Simulation summary

InAlO3 (indium aluminum oxide) in P63/mmc, -1% (10-10) biaxial strain by LDA => atomic volume 10.6 Å3/atom
CsI in Fm-3m, +1% biaxial strain in the (111) plane by PET-MAD-S 1.6+D3(BJ) (machine-learned potential) => atomic volume 57.1 Å3/atom [measured: unstrained CsI (Pm-3m): volume 47.62 Å³/atom (diffraction)]
InAl3B4N8 in Pmm2 by MACE-MPA-0 (machine-learned potential) (remark: doubtful: it includes the strain energy of another functional's geometry) => ΔH_f -0.43 eV/atom
In1 Si1 in F-43m by GGA-PBE => ρ 4.176 g cm⁻³, average distance from each atom to its closest neighbor 2.643 angstrom, unit-cell parameter a 6.103 angstrom, minimum nearest-neighbour distance for In 2.643 angstrom
MgZnSe2 in P3m1 by GGA-PBEsol => ρ 4.238 g cm⁻³, average distance from each atom to its closest neighbor 2.484 angstrom, unit-cell parameter a 4.083 angstrom, cell length c 13.44 angstrom, mean bond length between the Se site and its 4 nearest neighbours 2.508 angstrom
Ti2Pd2AlP in R3m by PET-OMat-S (machine-learned potential) => atomic volume 17.2 Å3/atom
Sr2ZrHfO6 (strontium zirconium hafnium oxide) in Amm2, pressure: 6 GPa by HSE06@PBE => theoretical smallest direct gap 5.740 eV
Ti-V-Mn compound TiVMn in Imma by MACE-MPA-0 (machine-learned potential) (remark: without LO-TO splitting) => highest Γ-point phonon frequency 245 cm-1
Al3 As2 P1 in P3m1 by TPSS (remark: doubtful: it includes the strain energy of another functional's geometry) => ΔH_f -0.54 eV/atom
O6 Si2 Sn1 in C2 by r²SCAN (remark: doubtful: it includes the strain energy of another functional's geometry) => ΔH_f -2.53 eV/atom
Ba2TiSnO6 (barium titanium tin oxide) in P4/mmm by GGA-PBEsol => atomic volume 13.4 Å3/atom
Au-In-Sn compound Au9In2Sn in P-3m1 by GGA-PBEsol => electronic density of states near the Fermi level (within about 0.4 eV) 0.322 states/eV per atom
zinc germanium dinitride in R3m, -2% uniaxial strain parallel to [0001] by GGA-PBEsol (remark: doubtful) => smallest first-neighbour distance of nitrogen 1.774 angstrom
CuZnSSe in P3m1, +2% biaxial strain in the (10-10) plane by r2SCAN+D3(BJ) => electronic density of states near the Fermi level (within about 0.2 eV) 0.488 states/eV per atom, average band velocity magnitude at E_F 3.784 10⁵ m/s
Au-Ag-In compound Au3Ag4In5 in P3m1, +1% biaxial strain in (0001), no Poisson relaxation by PBE+D3(BJ) => average distance from each atom to its closest neighbor 2.938 angstrom, smallest first-neighbour distance of silver 2.842 angstrom, d_max from Ag to its first coordination shell 3.117 angstrom
LuTi2S4I in P4/mmm by SevenNet-l3i5 (machine-learned potential) (remark: without LO-TO splitting) => highest Γ-point phonon frequency 354 cm-1
Mg3HgZn2O6 (magnesium mercury zinc oxide) in Cm by GGA-PBEsol => electron band mass 0.23 m_0
ordered In0.5Al0.5N in P3m1 by GGA-PBE => directional harmonic mean hole mass ⟨1/m_h*⟩⁻¹ 0.431 m_0
HfTaC2 (hafnium tantalum carbide) in R-3m by GGA-PBEsol => atomic volume 11.5 Å3/atom
Zr3Cu4Ge2 (zirconium copper germanide) in P-62m, -1% uniaxial strain parallel to [1-100] by PW91 => electronic density of states near the Fermi level (within about 0.2 eV) 0.350 states/eV per atom
Fe-Co-Cu compound Fe2CoCu in Pmmm by WC => magnetic moment 1.54 μB per atom
Sc2InGaO6 (scandium indium gallium oxide) in Cm, -1.5% uniaxial strain parallel to [010] by MACE-MPA-0 (machine-learned potential) => atomic volume 12.2 Å3/atom
Ge1 In1 Sb1 Te4, 2D sheet by WC (remark: doubtful: the gap is so narrow that the bands may be crossed or inverted) => theoretical bandgap energy 0.11 eV
W-Al compound WAl2 in Fm-3m by revPBE => electronic density of states near the Fermi level (within about 0.2 eV) 1.176 states/eV per atom, average band velocity magnitude at E_F 3.680 10⁵ m/s